## orthorhombic B2TaW in Imma
r²SCAN results
average volume per atom: 10.8 Å^3/atom

## Tl2InGaTe4 in P42/mcm
r2SCAN+rVV10 results
average volume per atom: 31.7 Å^3/atom

## orthorhombic AlGaO3 in Pna2_1
r²SCAN results
average volume per atom: 9.5 Å^3/atom

## tetragonal CuHfIr2Mg2 in P4/mmm
r²SCAN results
average volume per atom: 15.8 Å^3/atom

## VOF3 in P21/c
r²SCAN results
average volume per atom: 13.6 Å^3/atom
experiment: volume = 13.02 Å³/atom (183 K, diffraction)

## triclinic As3B21BeSi3 in P1
r2SCAN+rVV10 results
average volume per atom: 10.0 Å^3/atom

## orthorhombic LaPtSi2 in Cmcm
r²SCAN results
average volume per atom: 19.7 Å^3/atom

## tetragonal B4CaRe4 in P4_2/n
r²SCAN results
average volume per atom: 12.8 Å^3/atom

## tetragonal Cd5Li2SiTe8 in I-4m2
r2SCAN+rVV10 results
average volume per atom: 32.6 Å^3/atom

## triclinic S10Se5Si4Sn8Te in P1
r2SCAN+rVV10 results
average volume per atom: 26.0 Å^3/atom

## cubic As4Ba4Hf in P-43n
r²SCAN results
average volume per atom: 35.5 Å^3/atom

## monoclinic BiRbSb in C2/m
r²SCAN results
average volume per atom: 43.2 Å^3/atom

## tetragonal Ge5Li4Ni5Ti4 in I-4
r²SCAN results
average volume per atom: 13.3 Å^3/atom

## Bi2HfO4S in P21/c
r2SCAN+rVV10 results
average volume per atom: 15.2 Å^3/atom

## BaCo2Sb2O8 in R-3
r2SCAN+U results
average volume per atom: 14.4 Å^3/atom

## tetragonal GePSbSn in P4mm
rev-vdW-DF2 results
average volume per atom: 24.3 Å^3/atom

## HgPt2Se2S2 in P2/m
r2SCAN+rVV10 results
average volume per atom: 22.6 Å^3/atom

## Sm3Pd8Sb4 in Fm-3m
r²SCAN results
average volume per atom: 19.6 Å^3/atom

## YRu2 in Fd-3m
r²SCAN results
average volume per atom: 17.7 Å^3/atom

## zinc-blende CuCl in F-43m
optB86b-vdW results
average volume per atom: 19.3 Å^3/atom
experiment: volume = 19.90 Å³/atom (diffraction)

## tetragonal As3CsO16Zr4 in P-42m
r²SCAN results
average volume per atom: 24.4 Å^3/atom

## antifluorite dilithium sulfide in Fm-3m
r²SCAN results
average volume per atom: 15.4 Å^3/atom
experiment: volume = 15.62 Å³/atom (diffraction)

## tetragonal LaO7Sr2V2 in I4/mmm
r²SCAN results
average volume per atom: 12.6 Å^3/atom

## orthorhombic TaTe5 in Cmcm
vdW-DF-cx results
average volume per atom: 29.8 Å^3/atom

## Cu2SiTe3 in Pnma
HSE results
average volume per atom: 27.1 Å^3/atom

## tetragonal H4PtSr in P4/mmm
r2SCAN+rVV10 results
average volume per atom: 12.7 Å^3/atom

## orthorhombic Cl3HgK in Pnma
r2SCAN+rVV10 results
average volume per atom: 26.0 Å^3/atom

## Ba3Al4O9 in P-31c
r²SCAN results
average volume per atom: 17.3 Å^3/atom

## tetragonal AgBeLiSiTe4 in I-4
r2SCAN+rVV10 results
average volume per atom: 27.2 Å^3/atom

## triclinic LaNaP4S12Sn2 in P1
r²SCAN results
average volume per atom: 23.6 Å^3/atom

## BaRu2H6 in Fd-3m
r²SCAN results
average volume per atom: 9.6 Å^3/atom

## rhombohedral HgTiO3 (mercury titanate) in R3c
r2SCANh results
average volume per atom: 11.4 Å^3/atom